Computed values

formula  space group  case  observed  functional  remark  result
Zn2SnSe4  P-42m, No. 111  -  -  OFR2  -  electron effective mass m* 0.13 mₑ
YInSbAsO8  I-4m2  -  -  r²SCAN  -  harmonic average of the effective mass of holes over crystal directions 1.893 mₑ
Mo2IrAl9  P312, No. 149  -  -  PET-MAD-S 1.6 (machine-learned potential)  -  G_VRH 81.77 GPa; E_VRH 202.2 GPa; elastic tensor component C11 217.8 GPa; elastic tensor component C12 90.58 GPa; elastic tensor component C13 65.69 GPa; elastic tensor component C33 274.4 GPa
Na2TlInBr4  P2/m  +3% uniaxial strain along [100]  -  HSE  -  theoretical minimum direct energy gap 3.369 eV; ΔE vs. the undeformed cell 1.414 meV atom⁻¹; uniaxial stress (tension positive) 0.472 GPa
BaMgCd  P-6m2, No. 187  on the lattice of BaMgAg  -  BLYP  without LO-TO splitting  ω_max(Γ) 211 cm-1
VFe4AlSi2  R-3m, No. 166  -  -  SevenNet-l3i5 (machine-learned potential)  -  elastic tensor component C44 60.88 GPa; ν_VRH 0.386; polycrystalline P-wave velocity 7.516 km s⁻¹; isotropic aggregate V_S 3.241 km s⁻¹; Debye temperature Θ_D from the average sound velocity 488.5 K
Sc2HfN  Immm, No. 71  -  -  r2SCAN+SOC  -  density of states N(E) averaged over approximately E_F ± 0.2 eV 0.738 states/eV per atom; avg. Fermi velocity v_F 2.761 10⁵ m/s
ZnScSe2  R-3m, No. 166  -  -  r²SCAN  -  formation enthalpy -1.17 eV/atom
PdSn2  Fm-3m, No. 225  +3% uniaxial strain along [001], other dimensions held  -  HSE  without LO-TO splitting  ω_max(Γ) 130 cm-1
Ti3SnC  Pm-3m, No. 221  -  -  HSEsol  -  theoretical VBM–CBM gap 0.00 eV
Cs2HgGeSe4  I-42m  -1.2% uniaxial strain along [110]  -  r²SCAN  -  theoretical minimum direct energy gap 2.060 eV
1T-TaTe2  P-3m1  -  TaTe2 (P-3m1): a = 3.7 Å (film, 1 layer, RHEED at room temperature); TaTe2 (monoclinic, C2/m): density 9.4 g/cm³ (298 K)  rVV10  -  ρ 8.494 g/cm3; mean nearest-neighbor separation 2.841 Å; unit-cell parameter a 3.762 Å; c 6.958 Å; mean Te-site bond distance (CN = 3) 2.841 Å
Nb8Cr  I4/mmm, No. 139  -  -  GGA-PBEsol  without LO-TO splitting  ω_max(Γ) 217 cm-1
Ti2Se  P63/mmc  -  -  GGA-PBEsol  -  lowest optical-branch frequency at the BZ center (negative for an imaginary mode) 97.43 cm-1
LaPdGa2Si  Imm2, No. 44  -  -  HSE  -  density of states N(E) averaged over approximately E_F ± 0.2 eV 0.195 states/eV per atom
TiV5Sb2  P-4m2, No. 115  -  -  GGA-PBEsol  -  volume 14.9 Å^3/atom